| crystal | symmetry | system | functional | average volume per atom [Å^3/atom] | observed |
|---|---|---|---|---|---|
| NiSi2 | Fm-3m | +1% uniaxial strain along [110] | MACE-MPA-0 (machine-learned potential) | 13.5 | unstrained NiSi2 (Fm-3m): volume = 13.17 Å³/atom (diffraction) |
| LaNbO4 | Cmc21 | - | LDA | 13.3 | LaNbO4 (C2/c): volume = 13.95 Å³/atom (diffraction) |